Crystal & Symmetry & measured & Method & Remark & Result \\
\hline
MnFePt₂ & No. 123 & - & DFT (r2SCAN) & - & site magnetic moment (max.) 3.99 μB; net magnetization 0.75 T; spin polarization ratio at the Fermi energy (absolute value) 60 %; FM stabilisation energy against the most favourable competing order -121 meV per magnetic atom \\
Na₃Ni₁₀O₂₀ & No. 2 & - & r²SCAN+rVV10 & the magnetic order is undecided & site magnetic moment (max.) 0.83 μB; net magnetization 0.00 T; FM stabilisation energy against the most favourable competing order -1 meV per magnetic atom \\
NaCrSe₂ & No. 166 & ordered moment 2.3 μB (for Cr, neutron diffraction), saturation moment per atom 0.75 μB (single crystal, in a saturating field, 2 K, SQUID magnetometry) & r²SCAN+rVV10 & the magnetic order is undecided & site magnetic moment (max.) 2.96 μB; net magnetization 0.43 T; FM stabilisation energy against the most favourable competing order 0.1 meV per magnetic atom \\
La4Ni3O8 & I4/mmm & - & r²SCAN+U & - & site magnetic moment (max.) 1.39 μB; net magnetization 0.00 T; FM stabilisation energy against the most favourable competing order -64 meV per magnetic atom \\
Cd₃CrTe₄ & No. 121 & - & DFT (r2SCAN) & - & site magnetic moment (max.) 3.70 μB; net magnetization 0.17 T; spin polarization ratio at the Fermi energy (absolute value) 100 %; FM stabilisation energy against the most favourable competing order 27 meV per magnetic atom \\
CuSc₂O₄ & No. 139 & - & r²SCAN+rVV10 & - & site magnetic moment (max.) 0.48 μB; net magnetization 0.00 T; FM stabilisation energy against the most favourable competing order -86 meV per magnetic atom \\
MnPdAs & No. 129 & - & DFT (r2SCAN) & - & site magnetic moment (max.) 4.04 μB; net magnetization 0.96 T; spin polarization ratio at the Fermi energy (absolute value) 83 %; FM stabilisation energy against the most favourable competing order 60 meV per magnetic atom \\
Hf2FeP2 & P-3m1 & - & r²SCAN+rVV10 & - & site magnetic moment (max.) 1.18 μB; net magnetization 0.00 T; spin polarization ratio at the Fermi energy (absolute value) 0.0 %; FM stabilisation energy against the most favourable competing order -35 meV per magnetic atom \\
Rb₃TiF₆ & No. 139 & - & r²SCAN+U & the magnetic order is undecided & site magnetic moment (max.) 0.71 μB; net magnetization 0.06 T; FM stabilisation energy against the most favourable competing order 0.0 meV per magnetic atom \\
Li₂CoSnO₄ & No. 119 & - & r²SCAN+U & - & site magnetic moment (max.) 2.58 μB; net magnetization 0.00 T; FM stabilisation energy against the most favourable competing order -49 meV per magnetic atom \\
Ce2Co5P3 & P-4m2 & - & DFT (r2SCAN) & the magnetic order is undecided & site magnetic moment (max.) 1.97 μB; net magnetization 0.14 T; spin polarization ratio at the Fermi energy (absolute value) 8 % \\
GdPaO₄ & No. 123 & - & DFT (PBE) & - & site magnetic moment (max.) 6.82 μB; net magnetization 0.00 T; FM stabilisation energy against the most favourable competing order -2 meV per magnetic atom \\